Computed values

According to DFT-r2SCAN, Li3Pt2H3 (I4/mmm) has a ρ(300 K) of 9.6 micro-ohm cm.

At the r²SCAN+rVV10 level, Tl5S2I (P4/mbm) shows a highest hole effective mass in any crystal direction of 0.43 m0, an energy separation between the highest and second-highest valence bands at the VBM k-point of 0.00 eV, a minimum CB to CB+1 separation ΔE_min around the CBM of 0.72 eV, a minimum splitting between the top two valence bands near the VBM of 0.00 eV and a heavier-carrier mean m* of 0.35 m0.

When CsIO3 (R3m) is measured, the band gap is 4.2 eV (powder). At the DFT-HSE06 level, CsIO3 (R3m) shows a calculated band gap of 4.56 eV.

At the DFT-r2SCAN level, Na5Li3Nb8O24 (R3) (no spin) shows a formation energy of -2.75 eV/atom.

At the DFT-r2SCAN level, Mo3Pt (P21/m) shows a formation energy of -0.10 eV/atom.

According to DFT-r2SCAN, Sb2OSeS (C2/m) has an ion-clamped dielectric constant (r²SCAN) of 9.08.

At the PBEsol with the coupling to phonons level, YPd2B2C (I4/mmm) shows an electronic specific heat coefficient γ of 17.06 mJ/(mol K²).

According to DFT-r2SCAN, SrPd3 (Pm-3m) has an atomic volume of 18.6 Å³ per atom.

At the r²SCAN+rVV10 level, CoSeBr (Pmmn) shows a width of the spectral range with hyperbolic behavior of 0.00 eV, a CIE 1976 a,b chroma of 1, a L* of 67, an a* value of 1, a CIE 1976 colour parameter b* of 0.00 and a lowest plasma energy ħω_p over all polarisations of 0.43 eV.

At the DFT-PBE level, Rb2Th2O5 (C2/m) shows a net magnetization of 0.00 μ_B/atom.

At the DFT-r2SCAN level, stannite Cu2CoSiS4 shows a net magnetization of 0.00 μ_B/atom.

At the r²SCAN+rVV10 level, AuBr2Cl (I4/mcm) shows a formation energy of -0.23 eV/atom.